Computed values

Formula & Symmetry & Case & Functional & Remark & Calculated minimum direct energy gap [eV] & experiment \\
\hline
Ga2SeS & Cm & two-dimensional crystal, 2-layer & PBE+D3(BJ) & - & 1.779 & - \\
SrCaSTe & R3m & (11-20)-oriented surface, t_film = 4.4 Å & PBE0@PBE & - & 3.895 & - \\
thallium gallium telluride & I4/mcm & - & PBEsol & doubtful: the gap is so narrow that the bands may be crossed or inverted & 0.168 & - \\
CuPt-ordered Ga2PAs & R3m & (11-20) surface, 4.0 Å film & GLLB-SC & - & 2.900 & GaP0.5As0.5 (alloy, F-43m): smallest direct gap = 2.04 eV (polycrystal, 1e+17 carriers per cm³, 300 K, electroreflectance) \\
wurtzite aluminum phosphide & P63mc & - & HSE06@PBE & - & 3.228 & AlP (zincblende, F-43m): smallest direct gap = 3.62 eV (300 K, excitonic gap, photoluminescence) \\
barium zincate & P3121 & - & HSE06@PBE & - & 4.061 & - \\
GaInAsSb & P3m1 & - & r²SCAN & - & 0.177 & - \\
LaYSb2 & R-3m & (11-20)-oriented surface, t_film = 4.5 Å & PBE & - & 0.954 & - \\
rhombohedral LAO & R-3c & (11-20)-oriented surface, t_film = 5.4 Å & PBE0 & - & 5.965 & bulk LaAlO3 (rhombohedral perovskite, R-3c): band gap = 5.5 eV (single crystal, 300 K, VUV optical absorption) \\
Ge5SSeTe3 & Cm & (010)-oriented surface, t_film = 4.1 Å & PBE0@PBE & - & 2.176 & - \\
silver gallium oxide & P3m1 & (11-20)-oriented surface, t_film = 4.6 Å & PBE & - & 1.287 & bulk AgGaO2 (β, cristobalite structure, Pna21): band gap = 2.18 eV \\
MgZnO2 & P3m1 & (11-20)-oriented surface, t_film = 9.8 Å & WC & - & 2.094 & MgZnO2 (alloy, P63mc): band gap = 4.5 eV (film) \\
GeSiO4 & C2221 & (110)-oriented surface, t_film = 10.1 Å & HSE06@PBE & - & 5.787 & - \\
tungstenite (tungsten disulfide) & P63/mmc & two-dimensional crystal, 2-layer & GLLB-SC & - & 2.284 & bulk WS2 (P63/mmc): smallest direct gap = 1.98 eV (300 K, A exciton transition energy, exciton binding not added) \\
ZrSnS4 & P2/m & - & HSE06 & - & 1.296 & - \\
indium monotelluride & P63/mmc & two-dimensional crystal, 3-layer & PBE+D3(BJ) & - & 0.837 & InTe (P63/mmc): band gap = 1.8 eV (film, 2 layers, scanning tunnelling spectroscopy) \\
CdHg2Zn3Se6 & Cm & (010)-oriented surface, t_film = 19.0 Å & HSE06@PBE & - & 1.347 & - \\
KMgBi & P4/nmm & (100)-oriented surface, t_film = 12.2 Å & r²SCAN+rVV10 & - & 0.747 & bulk KMgBi (P4/nmm): band gap = 0.02 eV (single crystal, 5.2 K, scanning tunnelling spectroscopy) \\
PtPdSe4 & P21/c & (010)-oriented surface, t_film = 11.8 Å & HSE06@PBE & - & 0.972 & - \\
Os2P2NCl & Pc & (010) surface, 5.6 Å film & HSE06@PBE & - & 1.193 & - \\
bismuth(III) selenide & Pnma & - & HSE06@PBE & - & 1.457 & Bi2Se3 (tetradymite, R-3m): band gap = 0.27 eV (298 K) \\
thallium(I) iodide & Fm-3m & (110)-oriented surface, t_film = 12.6 Å & LDA & - & 1.888 & bulk TlI (Cmcm): band gap = 2.8 eV \\
indium arsenide & - & (110) thin film, thickness ≈ 9 Å, N substituted for the outermost As & HSE06@PBE & doubtful: the gap is so narrow that the bands may be crossed or inverted & 0.086 & - \\
HfSSe & P3m1 & two-dimensional crystal, 2-layer & HSE06 & - & 2.371 & - \\
silver tantalate & R-3c & - & PBE0@PBE & - & 4.525 & - \\
B1 zinc oxide & - & (001)-oriented surface, t_film = 4.3 Å & PBE & - & 2.307 & bulk ZnO (wurtzite, P63mc): band gap = 3.2 eV \\
InAlPAs & R3m & (11-20)-oriented surface, t_film = 8.1 Å & HSE06@PBE & - & 2.211 & - \\
RbInS2 & I-42d & (110) surface, 10.4 Å film & vdW-DF-C09 & - & 2.147 & - \\
Ag3PS4 & Pmn21 & (100) surface, 11.3 Å film & PBEsol & - & 1.757 & bulk Ag3PS4 (Pmn21): band gap = 2.43 eV (powder, diffuse reflectance) \\
InGaP2 & P3m1 & (11-20) surface, 6.0 Å film & r²SCAN & - & 1.639 & bulk Ga0.5In0.5P (alloy, F-43m): band gap = 1.98 eV \\
TlBS3 & P21/c & (010)-oriented surface, t_film = 11.8 Å & HSE06@PBE & - & 3.048 & - \\
indium antimonide & - & (110)-oriented surface, t_film = 13.8 Å & PBEsol & - & 0.506 & bulk InSb (zinc blende, F-43m): band gap = 0.17 eV (300 K, FTIR transmittance) \\